Computed values

FeSi-type RuGe, share: 10
functional: HSE06 with 10% exact exchange
band gap calculated using HSE06 with 10% Hartree–Fock exchange: 0.29 eV
experimental value: band gap = 0.15 eV (B20 cubic, ceramic, electrical resistivity)